DFT results

When Ge4Se3Te (Pm) (uniaxial [010] strain of +1.6%, laterally clamped) is calculated with evGW@r2SCAN, the calculated E_gap is 1.22 eV. We ran HISS on C23H25NO4 (P-1) (at 1 GPa) and found that its calculated E_gap is 2.83 eV. We ran HSE06 hybrid DFT on MoMnP2 (P63/mmc) and found that its calculated E_gap is 0.00 eV. We ran GGA-PBEsol on Mo2NbTa (Pmmm) (-3% (010) biaxial strain) and found that its calculated E_gap is 0.00 eV. When Au5Nb (Cmmm) (+2% (001) biaxial strain) is calculated with HSE06 hybrid DFT, the calculated E_gap is 0.00 eV. When HgAg2GeS2Se2 (Fmm2) is calculated with evGW0@r2SCAN, the calculated E_gap is 0.66 eV. We ran HISS on Zr3Se (Cmcm) and found that its calculated E_gap is 0.00 eV. When Bi2Pb2S7 (Imma) is calculated with DFT-LDA, the calculated E_gap is 0.00 eV. When MnAlCl6 (C2/m) is calculated with HSE06 hybrid DFT, the calculated E_gap is 1.32 eV. As measured, InS (orthorhombic, Pnnm) at ambient pressure has a band gap of 2.07 eV (4.2 K). We ran MS-PBEl on InS (Fm-3m) (at 1.5 GPa) and found that its calculated E_gap is 0.00 eV. When Sn2Cr (P6222) (+0.75% (0001) biaxial strain) is calculated with PBEsol+DMFT, the calculated E_gap is 0.00 eV. When TiWMn (I4mm) (+2% biaxial strain in the (110) plane) is calculated with HSE06 hybrid DFT, the calculated E_gap is 0.00 eV. Experiment gives GeS (Pnma) a band gap of 1.59 eV (single crystal, room-temperature absorption). We ran PBEsol0 on orthorhombic GeS and found that its calculated E_gap is 2.37 eV. As measured, CoPS (pyrite-type derivative, tetragonal) has a band gap of 0.4 eV (298 K). When CoPS (Pmn21) is calculated with HSE06 hybrid DFT, the calculated E_gap is 1.13 eV. We ran GW (G0W0@r2SCAN) on AuCu3S2 (R32) (remark: doubtful: the step to a band edge, which was taken from another method's bands, may not hold here) and found that its calculated E_gap is 1.43 eV. When AgCu2AsSeS3 (Cm) is calculated with PBEsol+D3(BJ), the calculated E_gap is 0.00 eV. When Na2BeSiTeSe3 (P1) is calculated with r2SCAN meta-GGA, the calculated E_gap is 2.85 eV. We ran B1WC on InAlW2S8 (C2/m) (ordering with C2/m symmetry, 100% of pairs unlike) and found that its calculated E_gap is 0.95 eV. We ran DFT-LDA on Tl2O (R-3m) (uniaxial strain ε = +1.5% along [11-20]) and found that its calculated E_gap is 0.43 eV. When MgCaRb2Sb2 (P-4m2) is calculated with HSE06 hybrid DFT, the calculated E_gap is 1.76 eV. We ran WC on PdLa2P2 (P63/mmc) (at 1.5 GPa) and found that its calculated E_gap is 0.00 eV. We ran HSE06 hybrid DFT on HgZn2Te3 (P1) and found that its calculated E_gap is 0.67 eV. When WMn2 (Fd-3m) is calculated with WC, the calculated E_gap is 0.00 eV. We ran GW (G0W0@HSE06) on TaAlPb2O6 (P4/mmm) and found that its calculated E_gap is 3.09 eV. When AgAu5Sb (P4/mmm) (-1.5% (100) biaxial strain) is calculated with HSE06 hybrid DFT, the calculated E_gap is 0.00 eV. We ran DD-r2SCANH on AlKTe2 (I4/mcm) and found that its calculated E_gap is 2.95 eV. We ran HSE06 hybrid DFT on RbFeGaF6 (P312) (+3.6% shear strain between [0001] and [1-100]) (remark: doubtful: the cells may differ in a second way, such as a distortion that only some of them made, so their differences needn't come from the stated change) and found that its calculated E_gap is 3.56 eV. When NpN (phase not stated) is measured, the band gap is 0 eV (metallic, no gap). When NpN (P63/mmc) is calculated with r2SCAN+SOC, the calculated E_gap is 0.00 eV. When PuO (R-3m) (uniaxial strain ε = +2.4% along [1-100]) is calculated with HSE06 hybrid DFT (remark: doubtful: the cells may be in different spin or electronic states, so their differences needn't come from the stated change), the calculated E_gap is 0.00 eV. We ran GGA-PBEsol on NiPt4Fe5 (Pmmm) (+1.2% (001) biaxial strain) and found that its calculated E_gap is 0.00 eV. We ran HSE06 hybrid DFT on NbZrSe3Te (Pm) (+3% (001) biaxial strain) and found that its calculated E_gap is 0.00 eV. We ran HISS on Ni2PdPtFe6 (P4mm) (-4.5% (001) biaxial strain) and found that its calculated E_gap is 0.00 eV.